| crystal | space group | theory | result | measured |
|---|---|---|---|---|
| K2NaInF6 | Fm-3m, No. 225 | hybrid DFT (HSE06) | electronic permittivity 1.95; refractive index 1.40; birefringence 0.000; reflectance below the gap 0.027; electronic polarisability 8.95 Å³ per formula unit | - |
| NaDy(SO4)2·H2O | P3121, No. 152 | hybrid DFT (HSE06) | electronic permittivity 2.49; refractive index 1.58; birefringence 0.050; reflectance below the gap 0.050; electronic polarisability 13.5 Å³ per formula unit | - |
| YSbS3 | P21/m, No. 11 | hybrid DFT (HSE06) | electronic permittivity 8.65; refractive index 2.94; birefringence 0.360; reflectance below the gap 0.243; electronic polarisability 19.7 Å³ per formula unit | - |
| TeO2 | Pmc21, No. 26 | hybrid DFT (HSE06) | electronic permittivity 4.52; refractive index 2.13; birefringence 0.206; reflectance below the gap 0.130; electronic polarisability 5.82 Å³ per formula unit | TeO2 (P41212): refractive index 2.26 (at 633 nm); TeO2 (alpha, tetragonal paratellurite, P41212): electronic permittivity 5.38 (single crystal, along c, 300 K, FT-IR reflectance); TeO2 (tellurite, Pbca): size of the birefringence 0.35 (single crystal, at 671 nm) |
| BaGeSiS4 | P21/m, No. 11 | hybrid DFT (HSE06) | electronic permittivity 4.89; refractive index 2.21; birefringence 0.196; reflectance below the gap 0.142; electronic polarisability 24.0 Å³ per formula unit | - |
| SrGd2Al2O7 | I4/mmm, No. 139 | r²SCAN and HSE06 | electronic permittivity 3.82; ionic permittivity 17.5; refractive index 1.95; birefringence 0.005; reflectance below the gap 0.104; electronic polarisability 15.7 Å³ per formula unit | - |
| orthorhombic perovskite TmFeO3 | - | r²SCAN+U and HSE06 | electronic permittivity 4.93; ionic permittivity 18.9; refractive index 2.22; birefringence 0.060; reflectance below the gap 0.144; electronic polarisability 7.42 Å³ per formula unit | - |
| mullite-type Bi2Fe2Ga2O9 | - | hybrid DFT (HSE06) | electronic permittivity 4.49; refractive index 2.12; birefringence 0.033; reflectance below the gap 0.129; electronic polarisability 25.9 Å³ per formula unit | - |